Compound & Space group & Case & Theory & Remark & Result & experiment \\
\hline
hexagonal-diamond Ge & P6$_{3}$/mmc & +1.6% uniaxial strain along [11-20] & DFT (PBE) & without LO-TO splitting & top zone-centre optical mode 270 1/cm & unstrained Ge (4-layer polytype, P63/mmc): highest zone-centre phonon = 299 cm⁻¹ (powder, Raman) \\
cubic ordered InSb$_{0.25}$As$_{0.75}$ & P-43m & - & DFT (LDA) & - & arithmetic mean of the Voigt and Reuss shear moduli 25.87 GPa; VRH-averaged elastic modulus E 67.18 GPa; c$_{11}$ 78.37 GPa; c$_{12}$ 44.16 GPa; c$_{44}$ 34.14 GPa; Poisson's ratio (Hill) 0.298 & - \\
Cu2GaAlO4 & P-3m1 & +0.5% uniaxial strain along [11-20] & SevenNet-0 (machine-learned potential) & - & volume 11 Å^3/atom & - \\
rhombohedral ordered CdS$_{0.2}$Se$_{0.8}$ & R3m & - & DFT (PBEsol) & - & c$_{13}$ 38.61 GPa; c$_{33}$ 85.95 GPa; c$_{44}$ 13.52 GPa; Poisson's ratio (Hill) 0.367; longitudinal sound velocity v$_{l}$ (polycrystalline) 3.698 km s⁻¹; transverse sound velocity v$_{t}$ of the polycrystalline aggregate 1.694 km s⁻¹ & - \\
Fe2CoPd & P2/m & - & PET-OMat-S (machine-learned potential) & - & volume 13 Å^3/atom & - \\
orthorhombic Mn$_{2}$Si$_{3}$Y$_{3}$ & Cmcm & - & DFT (PBE) & - & net magnetization 0.0 Bohr magnetons per atom & - \\
MoSSe & - & free-standing 2D crystal, +2% biaxial strain in its plane & Stillinger-Weber (force field) & - & total energy per atom referenced to zero strain 9.016 meV per atom; mean in-plane stress (σ$_{xx}$ + σ$_{yy}$)/2 (negative in compression) 2.300 N/m & - \\
trigonal Hf$_{2}$S$_{10}$SnZr$_{2}$ & P-3m1 & - & PBE0@PBE & - & calculated bandgap energy 2.4 eV & - \\
TaMoSn2S8 & Pmm2 & - & rev-vdW-DF2 & doubtful: it relaxed to a cell whose proportions differ from the given one's by over 8%; without LO-TO splitting & top zone-centre optical mode 368 1/cm & - \\
monoclinic ordered Mg$_{0.75}$Hg$_{0.25}$O & P2/m & - & SevenNet-0 (machine-learned potential) & - & ΔE$_{f}$ -2.0 eV atom⁻¹ & - \\
tetragonal Cd$_{2}$O$_{6}$SnZr & P4/mmm & - & MACE-MPA-0 (machine-learned potential) & - & ΔE$_{f}$ -1.8 eV atom⁻¹ & - \\
tetragonal IrNa$_{4}$O$_{4}$ & I4/m & - & DFT (PBEsol) & - & calculated bandgap energy 0.0 eV & - \\
trigonal ordered Hf$_{0.8}$Zr$_{0.2}$S$_{0.4}$Se$_{1.6}$ & P3m1 & - & PBE+D3(BJ) & - & ΔE$_{f}$ -1.4 eV atom⁻¹ & - \\
cubic Nb & Fm-3m & - & DFT (LDA) & - & density of electronic states g(E) within roughly 0.2 eV on either side of the Fermi level 1.505 states/eV per atom; mean Fermi velocity ⟨v$_{F}$⟩ 5.070 10⁵ m/s & - \\
LiNbO3-type MgO$_{3}$Si & - & -1.6% uniaxial strain along [1-100] & rigid-ion Morse (force field) & - & min. optical phonon freq. at Γ (imag. as negative) 203.8 1/cm & - \\
trigonal ordered ZnS$_{0.75}$Se$_{0.25}$ & P3m1 & - & DFT (PBEsol) & - & volume 20 Å^3/atom & - \\
Ir4SiGe & P-6m2 & - & DFT (PBE) & doubtful: it includes the strain energy of another functional's geometry & ΔE$_{f}$ -0.1 eV atom⁻¹ & - \\
trigonal ordered In$_{0.25}$Ga$_{0.75}$S & P3m1 & - & PET-OMAD-S+D3(BJ) (machine-learned potential) & - & ΔE$_{f}$ -0.7 eV atom⁻¹ & - \\
B2 NiMn & Pm-3m & - & DFT (PBEsol) & - & volume 12 Å^3/atom & volume = 13.23 Å³/atom (diffraction) \\
rhombohedral ordered Cd$_{0.5}$Zn$_{0.5}$S$_{0.75}$Se$_{0.25}$ & R3m & +1.5% uniaxial strain along [0001] & DFT (r2SCAN) & - & volume 23 Å^3/atom & - \\
tetragonal Co$_{4}$MnNi$_{3}$ & P-4m2 & +1% uniaxial strain along [001] & DFT (LDA) & - & net magnetization 1.3 Bohr magnetons per atom & - \\
orthorhombic AlN$_{8}$Sc$_{6}$Y & Pmm2 & - & DFT (PBE) & doubtful: the gap is so narrow that the bands may be crossed or inverted & calculated bandgap energy 0.1 eV & - \\
cubic Cu$_{2}$NiSn & F-43m & - & DFT (r2SCAN) & - & volume 13 Å^3/atom & Cu2NiSn (Fm-3m): volume = 13.26 Å³/atom (diffraction) \\
Hg5Se4Te & I-4m2 & - & optB88-vdW & - & ΔE$_{f}$ -0.1 eV atom⁻¹ & - \\
tetragonal Ba$_{2}$O$_{6}$SnTi & P4/mmm & - & MACE-MPA-0 (machine-learned potential) & - & volume 14 Å^3/atom & - \\
tetragonal CdNaO$_{2}$ & P4/mmm & - & DFT (PBE) & - & density of electronic states g(E) within roughly 0.2 eV on either side of the Fermi level 1.047 states/eV per atom; mean Fermi velocity ⟨v$_{F}$⟩ 1.847 10⁵ m/s; arithmetic mean of the Voigt and Reuss shear moduli 40.95 GPa; VRH-averaged elastic modulus E 106.7 GPa; c$_{11}$ 142.2 GPa; c$_{12}$ 86.98 GPa & - \\
monoclinic MoTaW$_{6}$ & P2/m & -2% biaxial strain in the (001) plane & DFT (PBEsol) & - & cell parameter a 2.687 Å; b 4.387 Å; unit cell dimension c 10.58 Å; density ρ 18.44 g/cm3; mean nearest-neighbour distance 2.687 Å; min. Ta–1NN distance 2.687 Å & - \\
hawleyite (CdS) & - & +1.5% biaxial strain in the (111) plane & DFT (PBE) & - & electron band mass 0.11 mₑ & unstrained CdS (wurtzite, P63mc): electron mass = 0.205 m_e (single crystal, exciton magneto-absorption) \\
Fe5Co2Pt2Ni & P4/mmm & +2% uniaxial strain along [110] & SevenNet-l3i5 (machine-learned potential) & doubtful: it relaxed to a cell whose proportions differ from the given one's by over 8% & total energy per atom referenced to zero strain 0.776 meV per atom; uniaxial stress (+ tensile, − compressive) 1.016 GPa & - \\
monoclinic ordered ZnGa$_{0.5}$Al$_{1.5}$O$_{4}$ & Cm & +1.5% biaxial strain in the (001) plane & DFT (PBE) & - & longest Al–X distance (X = first-shell neighbor) 2.066 Å; strain component in the direction normal to (001) -1.580 % & - \\
hexagonal Fe$_{2}$W & P6$_{3}$/mmc & +3.6% shear strain between [0001] and [1-100] & EAM (force field) & - & total energy per atom referenced to zero strain 4.674 meV per atom; shear stress 3.263 GPa & - \\
B2 AlNi & - & -0.5% biaxial strain in the (001) plane & MEAM (force field) & - & volume 12 Å^3/atom & unstrained AlNi (Pm-3m): volume = 11.96 Å³/atom (diffraction) \\